Calculated properties

Within TM, tetragonal Cs3CrO8 (I-42m) is found to have a reflectance at 589 nm of 12.75 %, a refractive index at 589 nm of 2.111, an extinction coefficient at 589 nm of 0.005, a refractive index at 193 nm of 1.739 and an extinction coefficient at 193 nm of 0.461.

Within r²SCANh, tetragonal Sr2CuGaO3S (P4/nmm) is found to have a theoretical band gap of 1.90 eV. Experimentally, it has a band gap of 2.43 eV (powder, diffuse reflectance).

CsSbTe2 (R3m) (+2.4% shear strain between [0001] and [11-20]) was studied in GGA-PBEsol, where its theoretical smallest direct gap equals 1.119 eV.

orthorhombic SiO2 (P212121) was studied in GGA-PBEsol, where its volume equals 14.9 Å³/atom. In experiments on SiO2 (P3121), the volume is 12.62 Å³/atom (diffraction).

cubic Hf5SnN8 (F-43m) was studied in HSE, where its mean electron effective mass equals 0.39 m_e.

orthorhombic Mn3Al2B2 (Cmmm) (spins alternating (100) planes) was studied in DFT-LDA, where its density of states within about 0.4 eV of the Fermi level equals 0.715 states/eV per atom and its largest spin moment on one atom equals 1.626 μB.

orthorhombic Si2CN4 (Aea2) (-1.5% biaxial strain in the (010) plane) was studied in PET-OMat-S (machine-learned potential), where its volume equals 13.2 Å³/atom.

CsBaP (P4/nmm) was studied in B3LYP, where its theoretical band gap equals 2.04 eV.

orthorhombic MnTe2 (Cmce) was studied in DFT-LDA, where its net magnetic moment equals 0.75 μB/atom.

Within DFT-LDA, trigonal PbHgS2 (P3m1) (at 2 GPa) is found to have a hole mass (harmonic mean over directions) of 0.522 m_e.

Within PET-OMat-S (machine-learned potential), trigonal TaCr2CN2 (P3m1) is found to have an elastic constant C44 of 175.7 GPa, a Poisson's ratio (Hill average) of 0.236, a longitudinal speed of sound in a polycrystal of 7.757 km/s, a transverse speed of sound in a polycrystal of 4.559 km/s and an elastic Debye temperature of 718.8 K.

tetragonal CoCu3 (P4/nmm) was studied in SevenNet-0 (machine-learned potential) (remark: without LO-TO splitting), where its highest zone-center phonon frequency equals 226 cm-1.

monoclinic Ti3C2O (C2/m) was studied in MACE-MPA-0 (machine-learned potential), where its shear modulus (Hill average) equals 156.8 GPa, its Young's modulus (Hill average) equals 389.3 GPa, its Poisson's ratio (Hill average) equals 0.241, its longitudinal speed of sound in a polycrystal equals 9.556 km/s, its transverse speed of sound in a polycrystal equals 5.579 km/s and its elastic Debye temperature equals 852.6 K.

Within GGA-PBEsol, hexagonal Zr2FeIn3 (P63/mmc) (remark: not the ground state) is found to have a density of states within about 0.4 eV of the Fermi level of 1.042 states/eV per atom, a spin polarisation near the Fermi level of -15.68 %, a shear modulus (Hill average) of 60.31 GPa, a Young's modulus (Hill average) of 152.1 GPa, an elastic constant C11 of 180.8 GPa and an elastic constant C12 of 69.32 GPa.

Within optB86b-vdW, Cd2LaRh (Cmcm) is found to have a density of states within about 0.2 eV of the Fermi level of 0.544 states/eV per atom.

Within GGA-PBEsol, hexagonal CaAu2Al (P63/mmc) is found to have a volume of 20.1 Å³/atom.

Within mBEEF, Ta3Rh5 (Cmmm) (+2.4% biaxial strain in the (010) plane, other dimensions held) is found to have a density of states within about 0.2 eV of the Fermi level of 0.730 states/eV per atom.

rhombohedral Ba4IrO6 (R-3c) was studied in GGA-PBEsol, where its net magnetic moment equals 0.09 μB/atom.

Within PET-OMat-S (machine-learned potential), hexagonal Zr12Al5GaN6 (P-62m) is found to have a bulk modulus of 128 GPa.

monoclinic Ti2W3Ni (C2) (at 4 GPa) was studied in HSE, where its theoretical band gap equals 0.00 eV.

rhombohedral Ti3Te2Se (R32) was studied in PET-OMat-S (machine-learned potential), where its volume equals 20.1 Å³/atom.

Y2Ru2O7 pyrochlore was studied in GGA-PBEsol, where its density of states within about 0.4 eV of the Fermi level equals 0.702 states/eV per atom, its spin polarisation near the Fermi level equals -12.57 % and its largest spin moment on one atom equals 0.277 μB. Experimentally, it has an ordered moment of 1.36 μB (cubic pyrochlore, for Ru, neutron powder diffraction).

trigonal NbPt4S6Se4 (P3m1) (+0.8% uniaxial strain along [11-20]) was studied in PBEsol+DMFT, where its largest lasting moment of a d shell in the paramagnet equals 0.254 μB, its largest instantaneous moment of a d shell equals 1.704 μB and its mass enhancement of the quasiparticles equals 1.167.

Within r²SCAN, rhombohedral LiCa2AgCl6 (R3) (at 1.5 GPa) is found to have a volume of 23.5 Å³/atom.

Mg2SiO4 (C2/m) was studied in CAM-B3LYP, where its theoretical band gap equals 9.55 eV. When Mg2SiO4 (forsterite, Pnma) is measured, the band gap is 8.7 eV (300 K, normal-incidence specular reflectance).

Within GGA-PBEsol, tetragonal ordered Sr0.5Ca0.5F2 (P4/mmm) (-2% biaxial strain in the (001) plane) is found to have a hole mass (harmonic mean over directions) of 2.194 m_e, an energy relative to the unstrained cell of 5.902 meV/atom and a mean in-plane stress, positive in tension of -3.314 GPa.

orthorhombic LaAuOS (Cmme) was studied in GGA-PBEsol, where its volume equals 18.8 Å³/atom.

Within HSE, tetragonal ordered AlP0.4As0.6 (I-4m2) (at 4 GPa) is found to have a lattice constant a of 3.898 Å, a lattice constant c of 27.53 Å, a density of 3.348 g/cm³, a mean distance to the nearest neighbour of 2.381 Å, a shortest distance from Al to its first shell of neighbours of 2.352 Å and a longest distance from Al to its first shell of neighbours of 2.409 Å.

Within MACE-MPA-0 (machine-learned potential), beta-Li3TaO4 (-3% uniaxial strain along [100]) is found to have a volume of 9.6 Å³/atom. Experiment gives unstrained Li3TaO4 (C2/c) a volume of 9.39 Å³/atom (diffraction).

Within HSE, Al7P4As3 (R3m) is found to have a theoretical band gap of 1.92 eV.

Within BEEF-vdW, tetragonal Ta4VCo5 (P4/mmm) (remark: doubtful) is found to have a largest spin moment on one atom of 0.002 μB.

rhombohedral CoTiCl6 (R-3) (on the lattice of MnTiCl6) was studied in GGA-PBEsol, where its largest spin moment on one atom equals 2.399 μB.